Simulation summary

We ran DFT (r2SCAN) on AgGaTe2 [I-42d] and found that its V/N is 30.6 Å³ per atom. In the lab, AgGaTe2 (I-42d) shows a volume of 29.51 Å³/atom (diffraction).
When cubic diamond (carbon) is calculated with DFT (r2SCAN), the V/N is 5.7 Å³ per atom. When it is measured, the volume is 5.67 Å³/atom (323 K, diffraction).
We ran DFT (LDA) on AlBN₂ [Pmn2₁, orthorhombic] and found that its V/N is 7.8 Å³ per atom.
We ran SevenNet-0 (machine-learned potential) on Ge₂IrNi₃Si₂ [I4mm, tetragonal] and found that its V/N is 13.1 Å³ per atom.
When CdO₄Rh₂ [Fd3̄m, cubic] is calculated with DFT (LDA), the V/N is 11.7 Å³ per atom.
We ran SevenNet-0 (machine-learned potential) on NbO₈Ta₂V [C222, orthorhombic] and found that its V/N is 13.3 Å³ per atom.
We ran DFT-PBE on CuAu-ordered AsGa₂Sb [P4̄m2, tetragonal] and found that its V/N is 26.8 Å³ per atom.
We ran DFT-PBE on TiNiSi2 [Pmn21] and found that its V/N is 13.1 Å³ per atom.
When Mo₂O₁₁Ta₂ [R3̄m, rhombohedral] is calculated with MACE-MPA-0+D3(BJ) (machine-learned potential), the V/N is 16.8 Å³ per atom.
When hexagonal dipalladium silicide is calculated with AM05, the V/N is 13.8 Å³ per atom. In experiments on it, the volume is 13.94 Å³/atom (diffraction).
When W [Im-3m] is calculated with AM05, the V/N is 15.6 Å³ per atom. Experimentally, it has a volume of 15.85 Å³/atom (diffraction).
We ran DFT (r2SCAN) on Al2In2Sb3N [Cmm2] and found that its V/N is 26.0 Å³ per atom.